DFT results

Task: estimate the HSE06 result for YSc3O6 (Ia-3).
Answer: theoretical min. direct gap 5.47 eV and theoretical E_g^SOC 5.41 eV

Q: What does HSE06 give for Mg27Te16Se7S4 (F-43m)?
A: The theoretical min. direct gap is 2.83 eV.

Q: What does r²SCAN give for SrCu2ZnSe3 (Pnma)?
A: The theoretical min. direct gap is 0.73 eV and the theoretical E_g^SOC is 0.72 eV.

Task: estimate the r2SCAN+rVV10 result for Rb3VSe4 (Pnma).
Answer: theoretical min. direct gap 1.54 eV

Task: estimate the HSE06 result for SmBN2 (R-3c) (remark: 4f levels left out).
Answer: theoretical min. direct gap 3.35 eV and theoretical E_g^SOC 3.29 eV

Q: What does HSE06 give for MgZnO2 (I4_1/amd)?
A: The theoretical min. direct gap is 4.96 eV.
In the lab, MgZnO2 (alloy, P63mc) shows a band gap of 4.5 eV (film).

Q: What does r2SCAN+rVV10 give for PtAs2 (Pa-3)?
A: The theoretical min. direct gap is 1.19 eV.

Q: What does r²SCAN give for Li2SnH6 (P4_2/mnm)?
A: The theoretical min. direct gap is 2.40 eV.

Task: estimate the HSE06 result for Sc2AlSiSe4 (P-3m1).
Answer: theoretical min. direct gap 1.91 eV, theoretical E_g^SOC 1.38 eV, density 3.50 g/cm³ and energy above the lowest-energy combination of other phases 151 meV atom⁻¹

Q: What does HSE06 give for RbPaO3 (Pm-3m)?
A: The theoretical min. direct gap is 5.23 eV.

Q: What does HSE06 give for KSr2Hf2TiON5 (P4/nmm)?
A: The theoretical min. direct gap is 1.95 eV.

Q: What does HSE06 give for ZnBeGaPN4 (Pc)?
A: The theoretical min. direct gap is 5.59 eV, the theoretical E_g^SOC is 5.19 eV, the density is 5.03 g/cm³ and the energy above the lowest-energy combination of other phases is 3 meV atom⁻¹.

Task: estimate the r²SCAN result for K5Pt2H2S4O12Cl4F (Cm).
Answer: theoretical min. direct gap 0.64 eV

Q: What does HSE06 give for CdHfN2 (R-3m)?
A: The theoretical min. direct gap is 3.37 eV and the theoretical E_g^SOC is 2.83 eV.

Q: What does HSE06 give for Sn4B2O11 (P2)?
A: The theoretical min. direct gap is 3.38 eV and the theoretical E_g^SOC is 3.28 eV.

Task: estimate the HSE06 result for NbSiO4 (I4_1/amd).
Answer: theoretical min. direct gap 2.58 eV